Calculated properties

- beta-InSe in P6_3/mmc, under biaxial strain of +0.8% in the (0001) plane: PBEsol (remark: doubtful: the gap is so narrow that the bands may be crossed or inverted) calculated energy band gap 0.13 eV [lab value: InSe (P63/mmc): band gap = 1.34 eV (as the energy of the lowest free exciton, at 17 K, by optical absorption, on a single crystal)]
- AlIn3PAs3 in Pm, at 4.5 GPa: LAK calculated energy band gap 1.52 eV
- CdSnN2 in P-4m2: r2SCAN+D3(BJ) calculated energy band gap 0.00 eV
- cubic ZrO2 in Fm-3m: GW (G0W0 from PBE) calculated energy band gap 4.80 eV [lab value: band gap = 5.8 eV (cubic fluorite, indirect)]
- Hf1 Ru1 Si1 in F-43m: PBE calculated energy band gap 0.00 eV
- Mo3 O12 W1 in Pm: HSE06 calculated energy band gap 2.60 eV
- Ga3 In1 Se3 Te1 in P3m1, ε_[11-20] = +1%, uniaxial: PBE calculated energy band gap 0.00 eV
- Ga2SeS, sheet, +2% biaxial strain in its plane: r2SCAN calculated energy band gap 2.03 eV
- N1 Sc1 in P6_3/mmc, sheared by +1.12% between the [0001] and [1-100] axes: LDA calculated energy band gap 0.22 eV [lab value: unstrained N1 Sc1 (Fm-3m): band gap = 0.9 eV]
- Ge1 Si1 in R3m, under biaxial strain of -2% in the (11-20) plane: HSE06 calculated energy band gap 0.71 eV [lab value: Si0.5Ge0.5 (alloy, amorphous): optical gap = 1.45 eV (film, hydrogenated a-Si,Ge:H, about 50 at.% Ge, glow discharge, Tauc plot)]
- As1 Er1 La1 P1 in R3m, ε_[0001] = +1%, uniaxial: PBE calculated energy band gap 0.00 eV
- Li1 O2 Sb1 in P4mm, ε_[110] = -1.6%, uniaxial: GW (G0W0 from PBE) calculated energy band gap 2.56 eV
- Ta3Al5 in P4/mmm: r2SCAN calculated energy band gap 0.00 eV
- 6H-ZnS, P63mc configuration 1 prior to optimization: LDA calculated energy band gap 2.40 eV [lab value: band gap = 3.84 eV (6H)]
- zinc-blende GaAs in F-43m: PBE calculated energy band gap 0.38 eV [lab value: band gap = 1.42 eV (zincblende, 298 K)]
- In1 La2 O6 Ti1 in R-3: SCAN calculated energy band gap 0.59 eV